Calculations on α-cristobalite SiO2 (space group P41212) with PBEsol yield a modulus of rigidity (Hill average) of 39.76 GPa, a Young's modulus (Voigt–Reuss–Hill average) of 61.28 GPa, a C11 of 52.38 GPa, a C12 of 3.07 GPa and a C13 of -7.09 GPa. Experiment gives it a shear modulus of 39.1 GPa (low cristobalite), a Young's modulus of 65 GPa (low cristobalite, 296 K), a C11 of 59.4 GPa (Brillouin scattering), a C12 of 3.8 GPa (single crystal, Brillouin scattering) and a C13 of -4.4 GPa (single crystal, Brillouin scattering).
With PBE, we obtain for Na2Te (space group Fm-3m) (at 4 GPa) (remark: doubtful) a hole eff. mass (directional harmonic avg.) of 0.626 m_0.
With PW91+SOC, we obtain for ordered In₀.₅Ga₀.₅N (space group P-4m2, no. 115) an electron effective mass m* of 0.06 m_0.
With PBE0, we obtain for zinc-blende AlP (space group F-43m) a computed band gap Eg of 3.00 eV. As measured, it has a band gap of 2.43 eV (zincblende, 300 K, indirect).